DFT results

Crystal, Space group, Case, measured, Method, Remark, Result
3R-WS2, R3m, -, volume 17.74 Å³/atom (diffraction), PET-OMat-S+D3(BJ) (machine-learned potential), -, average volume per atom 17.6 Å³/atom
Ni4SiGeO8, F-43m, -, -, DFT (LDA), -, maximum spin magnetic moment on a single atom 1.531 μ_B
ordered Ge0.25Si0.75, R3m, "P_Ge, under +1.5% of biaxial strain in the (0001) plane ({111} on the underlying cubic axes), 1 in 7", -, GFN1-xTB (tight binding), -, calculated largest spacing between adjacent energy levels near the Fermi level 0.324 eV; calculated energy of the lowest unoccupied state relative to the highest occupied state 0.000 eV
AuInTe2, P3m1, -, -, PET-OMat-S (machine-learned potential), -, shear modulus (VRH average) 8.80 GPa; VRH-averaged elastic modulus E 24.30 GPa; stiffness matrix element C11 61.22 GPa; stiffness matrix element C12 41.75 GPa; stiffness matrix element C13 14.43 GPa; stiffness matrix element C33 52.59 GPa
Ta2MoCo, Fm-3m, "(110) surface, 8.9 Å film", -, rev-vdW-DF2, -, magnetic moment per atom 0.11 μB per atom
La2Zr2O7 pyrochlore, -, -, "density 5940 kg/m³, or 5.94 g/cm³, a = 10.786 Å (diffraction)", DFT-PBEsol, -, ρ_calc 6.139 g cm⁻³; mean distance to the closest neighbouring atom 2.159 Å; cell parameter a 10.74 Å; mean nearest-neighbour (NN) distance of lanthanum for a coordination number of 8 2.540 Å
Ni3Al2Sb2, Cm, "(010) surface, 7.9 Å film", -, DFT-PBE, -, work function φ 4.56 eV
Sb2Se3, Pnma, "sheet, 2 layers", Sb2Se3 (Pnma): electron affinity 4.15 eV, PBE+D3, -, conduction band minimum below the vacuum level 4.50 eV
HfZrNbN3(11-20) surface, P3m1, 7.9 Å film, -, DFT (r2SCAN), -, work function φ 3.24 eV
MgZn5O6, P31m, -, -, DFT-PBEsol, -, average volume per atom 11.9 Å³/atom
HfSnSe4, -, free-standing 2D crystal, -, HSEsol, doubtful: it includes the strain energy of another functional's geometry, enthalpy of mixing from the two-dimensional end members SnSe2 and HfSe2 of the same structure type 52.34 meV per atom
rock-salt RbH(110) surface, -, 8.4 Å film, -, DFT-PBEsol, -, slab thickness d between the centres of the outermost atoms 6.122 Å; minimum interatomic distance 2.808 Å